First-principles data

| formula | symmetry | functional | V/N [Å³ per atom] | measured |
|---|---|---|---|---|
| CaCuOBr | No. 166 | DFT (r2SCAN) | 21.2 | - |
| W2N3 | P-4m2 | DFT (r2SCAN) | 9.7 | - |
| Li4Fe2O7(O2) | No. 1 | DFT-PBE | 12.1 | - |
| La5Ni8Cu4 | No. 119 | DFT (r2SCAN) | 17.1 | - |
| MgVO3 | No. 2 | DFT (r2SCAN) | 10.0 | MgVO3 (Cmmm): volume = 13.88 Å³/atom (diffraction) |
| MgAl2TiO6 | No. 146 | DFT (r2SCAN) | 9.3 | - |
| Fe2S3 | No. 36 | DFT (r2SCAN) | 21.6 | - |
| LiVTcO4 | No. 8 | r2SCAN+U | 10.5 | - |
| RePt2Ag | No. 166 | DFT (r2SCAN) | 15.4 | - |
| Pb2MgTeO6 | No. 12 | DFT (r2SCAN) | 12.8 | Pb2MgTeO6 (Fm-3m): volume = 12.72 Å³/atom (diffraction) |
| Rh3O5F | No. 31 | DFT-PBE | 10.9 | - |
| NaAgTe | No. 62 | DFT-PBE | 25.8 | - |
| Zn2AuGaO4 | No. 164 | DFT (r2SCAN) | 12.0 | - |
| MnFe2O2F4 | No. 58 | r2SCAN+U+rVV10 | 11.5 | - |
| Th2SbTe | No. 123 | DFT (r2SCAN) | 28.8 | - |
| Tl3BrF2 | Cmcm | HSEsol | 28.6 | - |